r2SCAN+rVV10 gives K2Tc3S6 (C2/c) a bulk modulus of 43 GPa.
r2SCAN gives Sc4AsSe4 (I4/m, tetragonal) a density ρ of 4.69 g/cm^3, an energy above the convex hull of competing phases of 78 meV/atom, an E_coh of 5.04 eV per atom and a Fermi-level density of states of 0.30 per eV per atom.
G0W0@r2SCAN (with r2SCAN's spin-orbit coupling added) predicts that Mg2In2Te5 (P-3m1) has a minimum vertical band gap from one-shot GW with spin-orbit coupling of 1.23 eV and a computed E_g,dir − E_g (G0W0+SOC) of 0.00 eV.
HSE06 gives AgZn2GaSe4 (I-42m) a computed direct gap E_g^dir of 1.89 eV and a computed band gap in the presence of spin-orbit coupling of 1.79 eV.
r2SCAN gives B2 AgSc a bulk modulus of 89 GPa.
RPBE gives the (110) surface of In7AlSb8 (F-43m) (remark: relaxed again to a volume 9% larger than its try's) an E_ad of O using RPBE of -0.15 eV, a *CO adsorption energy ΔE from RPBE of -0.42 eV and a RPBE adsorption energy difference ΔE_O − ΔE_CO of 0.26 eV.
HSE06 predicts that NiV11O18 (P1) has a largest atomic magnetic moment of 1.68 Bohr magnetons, a saturation magnetization of 0.12 T and an energetic preference for ferromagnetism over the lowest-lying alternative ordering of -12 meV per magnetic atom.
HSE06 predicts that InS (I4/mmm, tetragonal) has a computed direct gap E_g^dir of 1.67 eV and a computed band gap in the presence of spin-orbit coupling of 0.64 eV. In experiments on InS (Pnnm), the smallest direct gap is 2.44 eV (single crystal, 300 K, optical measurements). In experiments on InS (orthorhombic, Pnnm), the band gap is 1.9 eV.